{"compound": "orthorhombic InAl2As3", "space_group": "#44", "system": "at a pressure of 1 GPa", "method": "PBEsol0", "calculated bandgap energy [eV]": 2.55}
{"compound": "Ni3Sn-type LaAl3", "method": "HSE06 hybrid DFT", "calculated bandgap energy [eV]": 0.00}
{"compound": "α-N", "space_group": "Pa-3", "experiment": "N2 (Pa-3): optical gap = 8.5 eV (film, 6 K, VUV absorption)", "method": "r2SCAN+D3(BJ)", "calculated direct gap Eg,dir [eV]": 8.116}
{"compound": "orthorhombic BaIn2", "space_group": "#74", "system": "-0.75% (001) biaxial strain", "method": "r2SCAN meta-GGA", "wavenumber of the lowest-lying optical phonon at the Brillouin zone centre (negative if imaginary) [cm^-1]": 62.32}
{"compound": "tetragonal Hf2Pd3Ag", "space_group": "#99", "method": "MACE-MPA-0 (machine-learned potential)", "elastic stiffness coefficient c44 [GPa]": 61.66, "Poisson's ratio (Voigt–Reuss–Hill average)": 0.335}
{"compound": "CdZn2SeTe2", "space_group": "P3m1", "method": "PET-OMat-S+D3(BJ) (machine-learned potential)", "elastic stiffness coefficient c44 [GPa]": 15.88, "Poisson's ratio (Voigt–Reuss–Hill average)": 0.331, "longitudinal wave velocity of the polycrystalline aggregate [km s⁻¹]": 3.542, "transverse acoustic velocity vT in polycrystalline form [km s⁻¹]": 1.780, "θD from the mean sound velocity [K]": 194.8}
{"compound": "rhombohedral Lu2PbF2", "space_group": "#166", "method": "r2SCAN+D3(BJ)", "E_f [eV atom⁻¹]": -2.10}
{"compound": "LaZnSi", "space_group": "P63/mmc", "method": "r2SCAN+D4", "D(E) averaged from about 0.2 eV below to about 0.2 eV above EF [states/eV per atom]": 0.632}
{"compound": "rhombohedral In4Al3N7", "space_group": "#160", "method": "PET-MAD-S 1.6 (machine-learned potential)", "compression modulus [GPa]": 163}
{"compound": "orthorhombic YPd", "space_group": "#63", "method": "r2SCAN+rVV10", "remark": "doubtful", "mean Fermi velocity ⟨vF⟩ [10⁵ m/s]": 4.808}
{"compound": "rhombohedral CaMnSi2O6", "space_group": "#148", "system": "-3% [11-20] uniaxial strain", "method": "SevenNet-l3i5 (machine-learned potential)", "remark": "without LO-TO splitting", "maximum zone-center phonon frequency (no LO-TO splitting) [cm^-1]": 1066}
{"compound": "BeCd3S2Se2", "space_group": "R3m", "system": "-0.5% biaxial strain in the (10-10) plane", "method": "DFT (PBEsol)", "remark": "doubtful", "ε∞ (isotropic average)": 6.748, "orientationally averaged refractive index in the long-wavelength limit": 2.598}
{"compound": "hexagonal LiTiNO", "space_group": "#187", "system": "in the LiZrNO lattice", "method": "HSE06 hybrid DFT", "calculated bandgap energy [eV]": 1.47}
{"compound": "cubic MgZrIrMn", "space_group": "#216", "method": "HSE06 hybrid DFT", "compression modulus [GPa]": 132}
{"compound": "orthorhombic Ag2HfSe3", "space_group": "#44", "method": "HSE06 hybrid DFT", "calculated bandgap energy [eV]": 2.35}
{"compound": "hexagonal SiO2", "space_group": "#182", "experiment": "SiO2 (P42/mnm): highest zone-centre phonon = 966.2 cm⁻¹ (Raman)", "method": "PET-OMAD-S (machine-learned potential)", "remark": "without LO-TO splitting", "maximum zone-center phonon frequency (no LO-TO splitting) [cm^-1]": 1245}
{"compound": "tetragonal SrZnCl4", "space_group": "#88", "method": "SOGGA", "E_f [eV atom⁻¹]": -1.82}
{"compound": "rhombohedral Sr4Te3", "space_group": "#166", "method": "HSE06 hybrid DFT", "average volume per atom [Å³/atom]": 41.2}
{"compound": "tetragonal MgNbRh2", "space_group": "#123", "method": "r2SCAN meta-GGA", "compression modulus [GPa]": 140}
{"compound": "Ba5V4O15", "space_group": "P-3m1", "method": "PBEsol+U", "calculated bandgap energy [eV]": 1.53}
{"compound": "Zr2FeZn3", "space_group": "R-3m", "method": "vdW-DF-cx", "calculated bandgap energy [eV]": 0.00}
{"compound": "tetragonal Ta3Tl", "space_group": "#123", "system": "at a pressure of 4.5 GPa", "method": "PET-OMat-S (machine-learned potential)", "wavenumber of the lowest-lying optical phonon at the Brillouin zone centre (negative if imaginary) [cm^-1]": 112.8}
{"compound": "rhombohedral GaAlAsN", "space_group": "#160", "method": "r2SCAN meta-GGA", "E_f [eV atom⁻¹]": -0.41}
{"compound": "HP-Bi2O3", "system": "+1.6% (10-10) biaxial strain", "experiment": "unstrained Bi2O3 (α (bismite), P21/c): refractive index = 2.42 (at 589 nm)", "method": "r2SCAN meta-GGA", "wavenumber of the lowest-lying optical phonon at the Brillouin zone centre (negative if imaginary) [cm^-1]": -29.58, "ε∞ (isotropic average)": 6.188, "orientationally averaged refractive index in the long-wavelength limit": 2.488}
{"compound": "monoclinic Pb2GeSiO8", "space_group": "#12", "system": "in the Sn2GeSiO8 lattice", "method": "B3PW91", "remark": "doubtful: a control may not isolate what it is meant to, or may not be quite as described", "calculated direct gap Eg,dir [eV]": 2.903}
{"compound": "ilmenite CdSnO3", "space_group": "#148", "system": "+1.2% (10-10) biaxial strain", "experiment": "unstrained CdSnO3 (ilmenite, R-3): a = 5.453, c = 14.96 Å (298 K); unstrained CdSnO3 (perovskite type, Pnma): density = 7.615 g/cm³ (X-ray cell volume)", "method": "r2SCAN meta-GGA", "cell parameter along the c axis [Å]": 15.20, "crystallographic density Dx [g/cm^3]": 7.035, "mean nearest-neighbour distance [Å]": 2.091, "d_min(Cd–first shell) [Å]": 2.232, "longest center-to-vertex distance in the Cd coordination polyhedron [Å]": 2.502, "out-of-plane strain ε⊥ for the (10-10) orientation [%]": -1.061}
{"compound": "orthorhombic RbCsMgBr3Cl", "space_group": "#44", "method": "r2SCAN+D3(BJ)", "remark": "doubtful: it includes the strain energy of another functional's geometry", "E_f [eV atom⁻¹]": -2.16}
{"compound": "tetragonal Mg2HfZr7Zn2", "space_group": "#107", "system": "+1% [001] uniaxial strain", "method": "HSE06 hybrid DFT", "average volume per atom [Å³/atom]": 21.9}
{"compound": "rhombohedral Ga3AlN4", "space_group": "#160", "system": "+0.8% [11-20] uniaxial strain", "method": "DFT (PBEsol)", "wavenumber of the lowest-lying optical phonon at the Brillouin zone centre (negative if imaginary) [cm^-1]": 102.5}
{"compound": "tetragonal Mo2CuAl", "space_group": "#139", "method": "DFT (PBEsol)", "wavenumber of the lowest-lying optical phonon at the Brillouin zone centre (negative if imaginary) [cm^-1]": 144.7}
{"compound": "Zr2BTe", "space_group": "P63/mmc", "method": "HSE06 hybrid DFT", "average volume per atom [Å³/atom]": 19.1}
{"compound": "In2Al4P3As3", "space_group": "P3m1", "method": "OFR2", "hole effective mass (harmonic mean over directions) [m_e]": 0.258}